We ran DFT (r2SCAN) on trigonal TiHgNSb (space group #156) (at 8 GPa) (remark: doubtful) and found that its density of states within about 0.2 eV of the Fermi level is 0.093 states/eV per atom. We ran DFT (PBEsol) on orthorhombic manganese niobium oxide (MnNbO4) (space group #65) (remark: not the ground state) and found that its volume is 11.1 Å³ per atom. We ran PET-MAD-S 1.6 (machine-learned potential) on tetragonal intermetallic LaAgGa3 (space group #119) and found that its elastic constant C44 is 43.72 GPa, its Poisson's ratio (Hill average) is 0.288, its longitudinal speed of sound in a polycrystal is 4.094 km/s, its transverse speed of sound in a polycrystal is 2.232 km/s and its elastic Debye temperature is 271.9 K. When orthorhombic barium hafnium indium germanide (BaHfInGe2) (space group #65) is calculated with DFT (PBE), the volume is 25.6 Å³ per atom. When a two-dimensional structure of tungsten vanadium sulfide (WVS4) (+1.6% biaxial strain in its plane) is calculated with DFT (r2SCAN), the work function is 6.05 eV. We ran revPBE on double perovskite barium nickel tungstate and found that its net magnetic moment is 0.20 μB per atom. When AlVSe4 (space group I-4) (-1.2% biaxial strain in the (001) plane) is calculated with PET-OMAD-S+D3(BJ) (machine-learned potential), the energy relative to the unstrained cell is 0.841 meV/atom and the mean in-plane stress, positive in tension is -0.497 GPa. When SnO2 (phase not stated) is measured, the band gap is 3.5 eV (before swift heavy ion irradiation). We ran hybrid DFT (HSE06) on trigonal tin dioxide (space group #154) and found that its calculated band gap is 3.34 eV. When MoSi2 (tetragonal, I4/mmm) is measured, the shear modulus is 164.8 GPa (sample density 5.991 g/cm3, about 96% dense) and the Young's modulus is 414 GPa. When C40 molybdenum disilicide is calculated with PET-OMat-S (machine-learned potential), the shear modulus (Hill average) is 136.9 GPa, the Young's modulus (Hill average) is 333.8 GPa, the elastic constant C11 is 381.4 GPa, the elastic constant C12 is 74.38 GPa, the elastic constant C13 is 126.1 GPa and the elastic constant C33 is 370.8 GPa. When tetragonal indium aluminum antimonide (InAlSb2) (space group #115) is calculated with DFT (PBE), the shear modulus (Hill average) is 24.14 GPa, the Young's modulus (Hill average) is 61.08 GPa, the elastic constant C11 is 80.40 GPa, the elastic constant C12 is 18.13 GPa and the elastic constant C13 is 32.12 GPa. We ran rev-vdW-DF2 on monoclinic WTaS2Te2 (space group #8) (+3% uniaxial strain along [010]) and found that its density of states within about 0.2 eV of the Fermi level is 0.677 states/eV per atom, its energy relative to the unstrained cell is 8.485 meV/atom and its uniaxial stress, positive in tension is 4.142 GPa. We ran DFT (r2SCAN) on rhombohedral manganese zirconium oxide (MnZrO3) (space group #161) (-2% biaxial strain in the (0001) plane) and found that its calculated band gap is 2.71 eV. When monoclinic intermetallic CoAg2Cu (space group #10) (-0.8% biaxial strain in the (010) plane) is calculated with EAM (force field), the energy relative to the unstrained cell is 1.245 meV/atom and the mean in-plane stress, positive in tension is -1.706 GPa. When a two-dimensional structure of ZrHf2S4Se2 (+3.2% uniaxial strain along a shortest lattice vector, other dimensions held) is calculated with DFT (PBEsol), the ionization potential is 6.12 eV. We ran TPSS on TiCoNiSi6 (space group I4mm) (+4.5% uniaxial strain along [100]) (remark: doubtful: the k-mesh, or the interpolation on it, may be too coarse) and found that its density of states within about 0.2 eV of the Fermi level is 0.352 states/eV per atom. As measured, unstrained MnSi (B20, P213) has an ordered moment of 0.4 μB (for Mn, approximate, low-temperature helical phase). When B20 manganese monosilicide (-0.5% biaxial strain in the (001) plane) is calculated with DFT (PBEsol), the density of states within about 0.2 eV of the Fermi level is 0.682 states/eV per atom, the spin polarisation near the Fermi level is -36.25 %, the largest spin moment on one atom is 0.909 μB, the energy relative to the unstrained cell is 0.917 meV/atom and the mean in-plane stress, positive in tension is -2.416 GPa. We ran DFT (PBE) on monoclinic iron nickel boride (Fe3NiB4) (space group #6) (+0.8% biaxial strain in the (010) plane) and found that its volume is 8.1 Å³ per atom. Measurements on Hf (P63/mmc) find a volume of 22.35 Å³/atom (diffraction). We ran DFT (PBEsol) on hcp hafnium and found that its volume is 21.5 Å³ per atom. When orthorhombic intermetallic Fe6Co5Ni (space group #47) is calculated with DFT (PBEsol), the density of states within about 0.4 eV of the Fermi level is 0.995 states/eV per atom, the spin polarisation near the Fermi level is -68.98 % and the largest spin moment on one atom is 2.717 μB. We ran DFT (r2SCAN) on B2 ruthenium aluminide (+2% uniaxial strain along [111]) and found that its density of states within about 0.2 eV of the Fermi level is 0.766 states/eV per atom, its mean Fermi velocity is 5.722 10⁵ m/s, its energy relative to the unstrained cell is 5.123 meV/atom and its uniaxial stress, positive in tension is 6.145 GPa. When Ge3Si3N8 (space group C2) is calculated with HSE06@PBE, the calculated smallest direct gap is 4.615 eV. When rhombohedral YNaF2I2 (space group #160) is calculated with SevenNet-l3i5+D3(BJ) (machine-learned potential), the volume is 25.4 Å³ per atom. We ran PBE+D3(BJ) on rhombohedral MgSiPAs (space group #160) (+3% biaxial strain in the (0001) plane) (remark: doubtful) and found that its energy relative to the unstrained cell is 9.471 meV/atom. When rhombohedral scandium indium nitride (Sc3InN4) (space group #166) is calculated with HSEsol, the calculated band gap is 1.66 eV.